[DFT (r2SCAN)] rock-salt ZrC [Fm-3m], -2% uniaxial strain along [111]: volume = 12.9 Å³/atom; vs experiment: unstrained ZrC (Fm-3m): volume 12.98 Å³/atom (298 K, diffraction)
[DFT-PBEsol] monoclinic K₄Li₄TeSe₃ [Pm]: mean electronic relative permittivity = 4.435, long-wavelength refractive index (mean over directions) = 2.106